Calculated properties

- VO2 (P21/c): r2SCAN+U incompressibility 161 GPa; vs measured: bulk modulus = 213 GPa (monoclinic M1, 300 K, high-pressure powder XRD)
- arsenic anhydride (C2/c, #15): r2SCAN+rVV10 incompressibility 58 GPa; vs measured: As2O5 (P212121): bulk modulus = 78.1 GPa